As measured, unstrained LuH2 (Fm-3m) has a highest zone-centre phonon of 1200 cm⁻¹ (powder, Raman spectroscopy). DFT (PBE) predicts that fluorite-type LuH2 (#225) (+1% biaxial strain in (111), no Poisson relaxation) (remark: without LO-TO splitting) has a highest-frequency Γ mode without LO–TO splitting of 1161 cm-1.
SCAN gives Al1 V2 Zn1 (#123) a DOS within ~0.2 eV of EF of 0.690 states/eV per atom and an avg. Fermi velocity vF of 3.020 10⁵ m/s.
Experiment gives Au1 La1 Sb2 (P4/nmm) a volume of 25.66 Å³/atom (diffraction). MACE-MPA-0 (machine-learned potential) gives Au1 La1 Sb2 (#129) a cell volume per atom of 26.7 Å³ per atom.
r2SCAN meta-GGA predicts that Al2 S6 Zn3 (#146) has a hole eff. mass (directional harmonic avg.) of 1.242 m_e.
PBE+D3(BJ) gives Nb1 Re1 S2 Se2 (#160) an enthalpy of formation of -0.66 eV atom⁻¹.
DFT (PBEsol) predicts that C40 NbSi2 (#181) (uniaxial strain ∥ [1-100]: +3%, transverse dimensions constant) has a DOS within ~0.2 eV of EF of 0.382 states/eV per atom, a strain energy of 13.98 meV/atom and a uniaxial stress (+ tensile, − compressive) of 10.01 GPa.
DFT (PBE) predicts that Ir1 Ni1 Ru1 Si6 (#107) has a calculated VBM–CBM gap of 0.00 eV.
DFT-LDA predicts that C1 In2 N1 Ti4 (#164) (uniaxial strain ∥ [11-20]: +3%, transverse dimensions constant) has a DOS within ~0.2 eV of EF of 0.391 states/eV per atom.
When unstrained AlCu (C2/m) is measured, the volume is 14.03 Å³/atom (diffraction). EAM (force field) predicts that AlCu (R-3m) (-1% biaxial strain in the (0001) plane) has a cell volume per atom of 12.8 Å³ per atom.
GFN1-xTB (tight binding) gives MoSSe (P-3m1) (+4.5% uniaxial strain along [0001], other dimensions held) (remark: doubtful: it relaxed to a cell whose proportions differ from the given one's by over 8%) a strain energy of 6.562 meV/atom and a uniaxial stress (+ tensile, − compressive) of 2.081 GPa.
When unstrained BeSe (zincblende, F-43m) is measured, the smallest direct gap is 5.5 eV (direct gap at zone centre). GW (G₀W₀@PBE) predicts that B3 BeSe (under +3% shear between [110] and [001]) has a calculated smallest valence-to-conduction band gap at the same k-point of 5.576 eV.
Experiment gives Ge1 O4 Zr1 (I41/a) a bulk modulus of 238 GPa (high-pressure angle-dispersive powder X-ray diffraction). r2SCAN meta-GGA predicts that Ge1 O4 Zr1 (#65) has a K0 of 228 GPa.